At the r2SCAN+rVV10, against HSE06's band edges level, the H_{i} defect in IrSbTe [P213] shows a formation energy of H_i⁺ at the VBM of 0.51 eV.

At the r2SCAN level, PtHg2 [P4/mmm] shows a formation enthalpy of -0.1 eV/atom. In experiments on PtHg2 (P4/mmm), the formation enthalpy is -44.4 kJ/mol, or -0.1534 eV/atom (quoted).

According to r2SCANh, Mo5AgBa4O20 [P-1] (remark: the magnetic order is undecided) has a magnetic moment per atom of 0.0 Bohr magnetons per atom.

According to r2SCAN, ULa2O6 [P212121] has a magnetic moment per atom of 0.0 Bohr magnetons per atom.

At the r2SCAN+rVV10 level, GaKGe [P4/nmm] shows a crystal density of 4.00 g/cm3, an E_compound − E_competing phases of 57 meV atom⁻¹, a cohesive energy (E_coh) of 2.90 eV/atom and a density of states at the Fermi level of 0.17 per eV per atom.

According to r2SCAN+rVV10, In10Cd4CuAg5Li4S24 [P-4] has a formation enthalpy of -0.8 eV/atom.

At the HSE06 level, ScGdRb2O4 [P2/c] shows a formation enthalpy of -2.7 eV/atom.

At the r2SCAN level, VP2O7 [Fdd2] shows a largest atom-resolved magnetic moment of 0.70 Bohr magnetons, a magnetization of 0.00 T and an energy advantage of parallel spin alignment over the best alternative arrangement of -1 meV per magnetic atom.

According to PBEsol, VLi3O4 [Pmn21] has a magnetic moment per atom of 0.0 Bohr magnetons per atom.

At the an optimally tuned hybrid with spin-orbit coupling level, MgZn7O8 [P3m1] shows a calculated VBM–CBM gap of 3.7 eV.

According to HSE06+D3, wurtzite CdSe [P63mc] has a volume per atom of 28 Å³/atom. As measured, it has a volume of 28.05 Å³/atom (diffraction).

According to r2SCAN, HfMgGd2O6 [P21/c] has a largest atom-resolved magnetic moment of 6.85 Bohr magnetons, a magnetization of 0.00 T and an energy advantage of parallel spin alignment over the best alternative arrangement of -2 meV per magnetic atom.

According to the study of adsorption in HSE06 (starting from r2SCAN's structures), the (010) surface of VO [Pmmn] has a CO adsorption energy (HSE06) of -1.05 eV, a H2O adsorption energy (HSE06) of -0.54 eV and a ΔEad(CO) − ΔEad(H2O) from hybrid DFT (HSE06) of -0.51 eV.

According to r2SCAN+rVV10, scheelite-type SrMoO4 [I41/a] has a magnetic moment per atom of 0.0 Bohr magnetons per atom.

At the HSE06 level, SrSiN2 [C2/c] shows a calculated min. direct gap of 3.62 eV and a calculated electronic band gap Eg with SOC included of 3.62 eV. Experimentally, SrSiN2 (P21/c) has an optical gap of 4.2 eV (roughly, at an unstated temperature) and a band gap of 4.2 eV (powder, diffuse reflectance).

According to r2SCAN, Bi2Ba3O8 [C2/c] (without spin polarization) has a calculated min. direct gap of 1.51 eV.

According to r2SCAN, the (001) facet of SnRu3Sc3YCs [I-4m2] has a workfunction of 1.0 eV.

At the r2SCAN level, Co4ScSi2 [P42/mnm] shows a crystal density of 6.35 g/cm3, a cohesive energy (E_coh) of 5.06 eV/atom and a density of states at the Fermi level of 0.661 per eV per atom.

At the PBEsol level, Ta2Ce2C3 [C2/m] shows a magnetic moment per atom of 0.0 Bohr magnetons per atom.

At the r2SCAN+rVV10 level, DyLaO3 [Pnma] shows a crystal density of 7.67 g/cm3 and an E_compound − E_competing phases of 13 meV atom⁻¹.

At the r2SCAN level, TaSbO4F2 [C2] shows a formation enthalpy of -2.5 eV/atom.

At the HSE06 level, Ga2Si2O5 [Fm-3m] shows a formation enthalpy of -2.2 eV/atom.

At the r2SCAN level, Ca3La3Os2O12 [P1] shows a formation enthalpy of -2.8 eV/atom.

At the r2SCAN level, SrAcMgO6As [Pnma] shows a crystal density of 5.34 g/cm3, an E_compound − E_competing phases of 136 meV atom⁻¹ and a cohesive energy (E_coh) of 5.36 eV/atom.

According to r2SCAN, Ir4TiHfSc2 [P4/mmm] has a shear modulus of elasticity of 87 GPa and an elastic modulus of 226 GPa.

At the r2SCAN+rVV10 level, RuMg2Sr4O4 [I4/mmm] shows a volume per atom of 17 Å³/atom.

According to HSE06 (on a learned potential's structures, which DFT didn't relax again where its forces were small, with any size correction from that potential's own relaxations, and in HSE06's lattice), Hf3Sc4O12 [R-3] (ion: Cu, by: interstitial, directions: 1) has a HSE06-calculated migration energy Em of Cu_i along the easiest route of 0.68 eV.

At the DD-r2SCANH with spin-orbit coupling level, W3In2Li2TeO16 [P2] shows a calculated VBM–CBM gap of 5.5 eV.

According to r2SCAN, Gd8Lu4Al17Si3O45N3 [P1] has an E_compound − E_competing phases of 25 meV atom⁻¹.

At the r2SCAN level, the (100) facet of ordered Ge0.125Si0.875 [P-43m] shows a surface energy of 1.6 J m-2.

According to r2SCAN, Mn2As [Pm] has a crystal density of 6.67 g/cm3, an E_compound − E_competing phases of 39 meV atom⁻¹, a cohesive energy (E_coh) of 3.43 eV/atom and a density of states at the Fermi level of 0.50 per eV per atom.

At the r2SCAN level, Fe4N3 [I4/mmm] shows a largest atom-resolved magnetic moment of 2.95 Bohr magnetons, a magnetization of 2.21 T, a Fermi-level spin polarization magnitude of 8 % and an energy advantage of parallel spin alignment over the best alternative arrangement of 17 meV per magnetic atom.